DFT results

compound; space group; system; theory; computed smallest direct gap [eV]; experimental value
InAl₆N₇; R3m; +1% uniaxial strain along [0001], other dimensions held; PBEsol; 1.272; -
As₂Se₃; C2/m; -0.5% uniaxial strain along [010]; HSE06+D3(BJ); 1.053; unstrained As2Se3 (phase not stated): smallest direct gap = 2.2 eV (single crystal, optical absorption and photoconduction)
InAl₂P₂As; P3m1; +4.5% biaxial strain in the (10-10) plane, other dimensions held; HSE06; 1.127; -
BeZn3Te4; P-43m; +3% biaxial strain in the (001) plane; TM; 1.718; -
BeCdGeTe4; I-4; -; r2SCAN0; 2.447; -
α-PbO2-type SnO2; Pbcn; +1.6% biaxial strain in the (001) plane; HSE06; 2.932; SnO2 (Pbcn): band gap = 3.74 eV (film, optical transmission)
ordered AlAs₀.₅Sb₀.₅; Pmn2₁; -; HSE06; 1.391; -
C3S2; Cmce; at 2 GPa; LDA; 0.903; -